According to GGA-PBEsol, SiO2 in Cc has a volume of 15.5 Å³ per atom. In experiments on it, the volume is 14.74 Å³/atom (diffraction).
At the Stillinger-Weber (force field) level, Cd5HgS3Se3 in P3m1, trigonal shows an elastic constant C44 of 30.22 GPa, a Poisson's ratio (Hill average) of 0.258, a longitudinal speed of sound in a polycrystal of 4.194 km/s, a transverse speed of sound in a polycrystal of 2.396 km/s and an elastic Debye temperature of 266.5 K.
At the HSE level, ScAgSTe in Pmm2, orthorhombic shows a calculated smallest direct gap of 0.924 eV.
According to r²SCAN, LaCuOS in P4/nmm, tetragonal has a calculated band gap of 2.24 eV. Experimentally, it has a band gap of 3.1 eV (298 K).